- glaserite-type K₁.₅Na₀.₅SeO₄ (P-3m1, no. 164): PBEsol (remark: without LO-TO splitting) highest optical phonon frequency at Γ 904 1/cm
- Cr₄CN₃ (Pm-3m, no. 221): MACE-MPA-0 (machine-learned potential) (remark: not the ground state) atomic volume 8.2 A^3/atom
- Al₂B₃N₃P₂ (Cm, no. 8): LAK directionally averaged hole effective mass (harmonic mean) 0.444 m₀
- Cs₂MgS₂O₆ (R-3m, no. 166): MACE-MPA-0+D3(BJ) (machine-learned potential) (remark: without LO-TO splitting) highest optical phonon frequency at Γ 854 1/cm
- Cr₂VTe₄ (C2/m, no. 12), (001)-plane biaxial strain: -3%: MACE-MPA-0 (machine-learned potential) atomic volume 23.4 A^3/atom
- ordered Cd₀.₅Zn₀.₅Se₀.₅Te₀.₅ (Pm, no. 6): PBEsol+D3 CBM effective mass 0.07 m₀
- TiSiC₂ (P3m1, no. 156): PET-OMat-S (machine-learned potential) atomic volume 11.9 A^3/atom
- ordered SnS₀.₇₅Se₀.₂₅ (Cmmm, no. 65): PBEsol a 8.190 Å, lattice constant b 11.59 Å, c-axis length 4.100 Å, density ρ 5.547 g/cc, average nearest-neighbor distance 2.877 Å, minimum first-shell coordination distance d_min of S 2.856 Å
- ZrSnO₄ (C2, no. 5), (001)-plane biaxial strain: +1%: r2SCAN (remark: doubtful) directionally averaged hole effective mass (harmonic mean) 3.518 m₀
- B3PAsSb (P3m1): LDA transverse sound velocity vt of the polycrystalline aggregate 4.872 km s⁻¹, θD^el 661.6 K
- w-aluminum nitride: PBEsol atomic volume 10.5 A^3/atom [observed: volume 10.43 Å³/atom (diffraction)]
- defect chalcopyrite HgAl₂S₄: SCAN CBM effective mass 0.28 m₀
- AlAg (Cmmm), on the lattice of IrAg: PBEsol average nearest-neighbor distance 2.703 Å, mean bond length between the Al site and its 10 nearest neighbours 2.735 Å
- AuNiSnBi (P3m1, no. 156): PBEsol c-axis resistivity–mean free path product 15.20 10⁻¹⁶ Ω m²
- Na₆S₂HCl (C2, no. 5): PET-OMat-S (machine-learned potential) atomic volume 26.2 A^3/atom
- Al₆P₃As₂Sb (Cm, no. 8): MACE-MPA-0+D3(BJ) (machine-learned potential) frequency of the lowest Γ-point optical mode (negative values denote imaginary frequencies) 61.42 1/cm